Simulation summary

cubic perovskite CsHgF3, P = 10 GPa | r²SCAN | lattice constant a: 4.415 Å | ρ: 7.533 g/cc | mean nearest-neighbour distance: 2.391 Å | minimum distance from F to its nearest neighbors: 2.208 Å | longest F–neighbour distance in the first coordination sphere: 2.208 Å | volume strain ε_V: -11.39 % [experiment: CsHgF3 (Pm-3m) at ambient pressure: a = 4.57 Å (diffraction)]
GaBNP in #156, biaxially strained by -1.5% in the (0001) plane | GGA-PBEsol | lattice constant a: 3.132 Å | c: 5.371 Å | ρ: 4.568 g/cc | mean nearest-neighbour distance: 1.761 Å | minimum distance from P to its nearest neighbors: 1.954 Å | longest P–neighbour distance in the first coordination sphere: 1.954 Å